DFT results

Compound	Space group	Method	Remark	Result	expt.
layered LiCoO2	R-3m	BLYP	without LO-TO splitting	top zone-centre optical mode 559 cm^-1	highest zone-centre phonon = 595 cm⁻¹ (rhombohedral layered, Raman spectroscopy)
calcite-type CoCO3	-	r²SCAN	-	average volume per atom 9.2 A^3/atom	volume = 9.37 Å³/atom (diffraction)
A15 V3Si	-	GGA-PBE	-	average volume per atom 13.0 A^3/atom	volume = 13.03 Å³/atom (diffraction)
Fe2 Ge1 O4	Fd-3m	BLYP	-	magnetic moment 1.14 Bohr magnetons per atom	-
As2 Li1 Sn2	R-3m	rev-vdW-DF2	-	cell parameter a 4.022 Å; lattice parameter c 25.344 Å	-
Cu1 K2 Nb1 S4	Fddd	vdW-DF3-opt2	-	average volume per atom 25.3 A^3/atom	volume = 26.50 Å³/atom (diffraction)
Cr2 Fe1 O4	Fd-3m	r²SCAN+D3	D3 may have made this false	bulk modulus 199 GPa	bulk modulus = 184.8 GPa (normal spinel, literature compression study)
3R-ZrCl2	R3m	HSEsol	-	calculated minimum direct band gap 2.19 eV	-